First-principles data

crystal  symmetry  case  method  remark  volume [A^3/atom]  measured
AuMnO2  R-3m, rhombohedral  -  BLYP  -  13.4  -
TiPtNiGa  F-43m, cubic  -  DFT (PBEsol)  -  13.7  -
Mg2FeO4  Cmmm, orthorhombic  parallel magnetic moments  DFT (PBEsol)  -  10.1  -
K2PdZn2Cl8  C2/m, monoclinic  -  DFT (r2SCAN)  doubtful: it relaxed to a cell whose proportions differ from the given one's by over 8%  26.8  -
Sc8Te3Se  Amm2, orthorhombic  -  DFT (PBEsol)  -  21.1  -
Ti2Nb2Ge3  R-3m, rhombohedral  -  DFT (r2SCAN)  -  18.0  -
Y3C2  R-3m  at 1.5 GPa  DFT (r2SCAN)  -  20.9  -
La2YBiO4Te2  Amm2  -  DFT (PBEsol)  -  20.4  -
Nb7Co6  R-3m, rhombohedral  at a pressure of 8 GPa  DFT (PBEsol)  -  13.4  -
MoP  P-6m2  -  r2SCAN+D3(BJ)-ATM  -  14.3  volume 14.35 Å³/atom (diffraction)
Ti5Fe4Au  P4/mmm, tetragonal  -  HSEsol  -  13.1  -
Zr6Co4AgAu  I4/mmm  -0.5% uniaxial strain along [001]  DFT (r2SCAN)  -  17.2  -